Computed values

We ran HSE06 on MgCdSeS (#29) and found that its mean atomic volume is 25.7 A^3/atom.

When ScTiP (P4/nmm) is calculated with r²SCAN, the mean atomic volume is 16.6 A^3/atom.

We ran r²SCAN on calcium indium oxide (CaIn2O4) (#227) and found that its mean atomic volume is 14.3 A^3/atom.

We ran r²SCAN on Zr3TlC (#221) and found that its mean atomic volume is 19.1 A^3/atom.

Experiment gives CaSiO3 (P-1) a volume of 12.18 Å³/atom (diffraction). We ran r²SCAN on CaSiO3 (P212121) and found that its mean atomic volume is 12.9 A^3/atom.

When Fe3CoAl4 (#139) is calculated with r²SCAN, the mean atomic volume is 12.2 A^3/atom.

We ran r²SCAN on Mg2InTaO6 (#146) and found that its mean atomic volume is 11.3 A^3/atom.

When Pt2InS3 (#164) is calculated with r²SCAN+rVV10, the mean atomic volume is 18.9 A^3/atom.

We ran r²SCAN on Ba3MgIr2O9 (P63/mmc) and found that its mean atomic volume is 13.7 A^3/atom.

When DyPd4Si3 (#123) is calculated with r²SCAN, the mean atomic volume is 16.3 A^3/atom.

Measurements on BaHgSe2 (Pmc21) find a volume of 30.76 Å³/atom (153 K, diffraction). When BaHgSe2 (#26) is calculated with r²SCAN+rVV10, the mean atomic volume is 31.0 A^3/atom.

When Y30Sn6Te30S (#1) (nonmagnetic calculation) is calculated with r²SCAN+rVV10, the mean atomic volume is 31.2 A^3/atom.

We ran r²SCAN+rVV10 on LiEu2Zn (#123) and found that its mean atomic volume is 28.1 A^3/atom.

When La3BiO6 (#148) is calculated with r²SCAN, the mean atomic volume is 18.1 A^3/atom.

We ran r²SCAN on MgPt2 (#227) and found that its mean atomic volume is 17.2 A^3/atom.

In the lab, MnAlGe (P4/nmm) shows a volume of 15.15 Å³/atom (diffraction). When Cu2Sb-type manganese aluminum germanide is calculated with r²SCAN, the mean atomic volume is 14.8 A^3/atom.

When TiSeBr (#11) is calculated with r²SCAN+rVV10, the mean atomic volume is 23.6 A^3/atom.

When LuCoSn (Pnma) is calculated with r²SCAN+rVV10, the mean atomic volume is 19.5 A^3/atom.

We ran r²SCAN on Y4GaN3 (#194) and found that its mean atomic volume is 17.2 A^3/atom.

We ran r²SCAN on LaCu4Zn8 (#139) and found that its mean atomic volume is 14.8 A^3/atom.

When ReC4O4Cl (P21/c) is measured, the volume is 17.21 Å³/atom (293 K, diffraction). When ReC4O4Cl (#14) is calculated with r²SCAN+rVV10, the mean atomic volume is 16.0 A^3/atom.

We ran r²SCAN on TaNi9Sb2 (#123) and found that its mean atomic volume is 12.4 A^3/atom.

We ran r²SCAN on stannite-type Cu2HgSiTe4 and found that its mean atomic volume is 28.0 A^3/atom.

When SrAuSn3 (#107) is calculated with r²SCAN, the mean atomic volume is 27.8 A^3/atom.